Q: What does hybrid DFT (HSE06) give for La2 O7 Si2 (space group #12) (on the lattice of Gd2Si2O7)?
A: The theoretical direct band gap is 6.677 eV.

Q: What does SG4 give for As4 Ga3 In4 Sb3 (space group #160) (remark: doubtful: it includes the strain energy of another functional's geometry)?
A: The ΔE_f is -0.1 eV per atom.

Q: What does PET-OMat-S (machine-learned potential) give for Ir3NiCu2 (space group P4mm)?
A: The single-crystal elastic constant C44 is 134.9 GPa, the Poisson's ratio (Voigt–Reuss–Hill average) is 0.296, the polycrystalline longitudinal sound velocity is 4.790 km/s, the transverse sound velocity v_t of the polycrystalline aggregate is 2.580 km/s and the Debye temperature Θ_D from the average sound velocity is 363.4 K.

Task: estimate the DFT (PBEsol) result for Br2 Fe1 I2 Li1 (space group #5).
Answer: V/N 34 Å³ per atom

Task: estimate the DFT (PBEsol) result for Mg6 S1 Se1 Te4 (space group #156).
Answer: conduction-band effective mass 0.23 m_0

Task: estimate the r2SCAN+D3(BJ) result for Au1 C3 Cl1 F5 N1 (space group #11).
Answer: V/N 16 Å³ per atom

Q: What does PET-OMat-S (machine-learned potential) give for Ag1 Au1 In2 Ni1 (space group #156) (-1% uniaxial strain along [11-20])?
A: The E(ε) − E(0) is 0.144 meV per atom and the applied uniaxial stress (σ > 0 for tension) is -0.228 GPa.

Q: What does hybrid DFT (HSE06) give for Sr3In2O6 (space group I4/mmm) (+1.5% biaxial strain in the (001) plane)?
A: The theoretical direct band gap is 2.814 eV.

Task: estimate the BEEF-vdW result for Hf3Co2Pd2Si5 (space group Pmm2).
Answer: ΔE_f -0.5 eV per atom

Task: estimate the SevenNet-0 (machine-learned potential) result for Hf1 Rh3 Zr2 (space group #71) (-1.5% biaxial strain in the (001) plane).
Answer: E(ε) − E(0) 3.544 meV per atom and average in-plane normal stress (+ tensile, − compressive) -2.067 GPa

Task: estimate the DFT (PBEsol) result for Sr2ZnGeN (space group P21/m).
Answer: lattice constant a 7.118 Å, lattice parameter b 3.758 Å, length of lattice vector c 8.944 Å, density 4.808 g/cm³, avg. NN distance r_NN 2.280 Å and lattice angle β of the conventional cell 109.1 °

Task: estimate the DFT (PBEsol) result for Mn1 Sn2 Te4 (space group #12) (spins 120° spiral).
Answer: N(E) within ~0.4 eV of E_F 0.450 states/eV per atom, largest local magnetic moment (spin contribution) 3.528 μ_B and E − E(FM start) -12.55 meV per Mn atom

Task: estimate the hybrid DFT (HSE06) result for ilmenite CdSnO3 (space group R-3) (-1.2% uniaxial strain along [1-100]).
Answer: length of lattice vector c 15.13 Å, density 7.161 g/cm³, avg. NN distance r_NN 2.077 Å, minimum distance from Cd to its nearest neighbors 2.217 Å, maximum first-shell bond length around cadmium 2.493 Å and mean strain normal to the load axis 0.448 %
As measured, unstrained CdSnO3 (R-3) has a = 5.453, c = 14.96 Å. As measured, unstrained CdSnO3 (perovskite type, Pnma) has a density of 7.615 g/cm³ (X-ray cell volume).

Q: What does DFT (r2SCAN) give for Th2FeSnN2As2 (space group P-4m2)?
A: The V/N is 20 Å³ per atom.

Task: estimate the PET-OMat-S (machine-learned potential) result for Cd2 Pb3 S5 (space group #139).
Answer: V/N 25 Å³ per atom

Task: estimate the DFT (r2SCAN) result for Y6In3O2 (space group I4/mmm) (+2.4% biaxial strain in the (001) plane, other dimensions held).
Answer: avg. NN distance r_NN 2.602 Å, minimum distance from In to its nearest neighbors 3.175 Å and maximum first-shell bond length around indium 3.851 Å

Q: What does MS2 give for Ge2 Ni7 V1 (space group #139) (at 6 GPa)?
A: The N(E) within ~0.2 eV of E_F is 0.439 states/eV per atom.

Task: estimate the MS-B86bl result for Au1 O2 Sr1 (space group #12).
Answer: theoretical direct band gap 1.986 eV

Task: estimate the SevenNet-l3i5 (machine-learned potential) result for TaCr2Mo8 (space group C2/m).
Answer: Voigt–Reuss–Hill shear modulus 46.72 GPa, isotropic Young's modulus in the Voigt–Reuss–Hill (VRH) scheme 131.9 GPa, Poisson's ratio (Voigt–Reuss–Hill average) 0.411, polycrystalline longitudinal sound velocity 5.482 km/s, transverse sound velocity v_t of the polycrystalline aggregate 2.127 km/s and Debye temperature Θ_D from the average sound velocity 288.6 K

Q: What does MACE-MPA-0 (machine-learned potential) give for BeHgPbSe4 (space group Aem2)?
A: The Voigt–Reuss–Hill shear modulus is 8.81 GPa, the isotropic Young's modulus in the Voigt–Reuss–Hill (VRH) scheme is 23.10 GPa, the maximum phonon frequency at Γ (simulation cell) is 514.4 1/cm, the ΔE relative to the I-4 configuration is 26.66 meV per atom, the Poisson's ratio (Voigt–Reuss–Hill average) is 0.311 and the polycrystalline longitudinal sound velocity is 2.287 km/s.

Q: What does DFT (r2SCAN) give for In2 N1 Zn1 (space group #63) (+3% uniaxial strain along [100])?
A: The N(E) within ~0.2 eV of E_F is 0.207 states/eV per atom, the E(ε) − E(0) is 5.434 meV per atom and the applied uniaxial stress (σ > 0 for tension) is 3.592 GPa.

Task: estimate the OFR2 result for F6 Mg1 Zr1 (space group #123) (+0.8% biaxial strain in the (001) plane).
Answer: E(ε) − E(0) 1.239 meV per atom and average in-plane normal stress (+ tensile, − compressive) 2.002 GPa

Task: estimate the PET-OMAD-S (machine-learned potential) result for Ag7 In1 (space group #47).
Answer: ΔE_f 0.0 eV per atom

Task: estimate the DFT (r2SCAN) result for In3 Ni2 (space group #164) (-1.5% uniaxial strain along [11-20]).
Answer: lattice constant a 4.383 Å, length of lattice vector c 5.330 Å, density 8.743 g/cm³, avg. NN distance r_NN 2.629 Å, minimum distance from Ni to its nearest neighbors 2.622 Å and maximum first-shell bond length around nickel 2.982 Å
In experiments on unstrained In3 Ni2 (δ', D5_13, P-3m1), a = 4.387, c = 5.295 Å.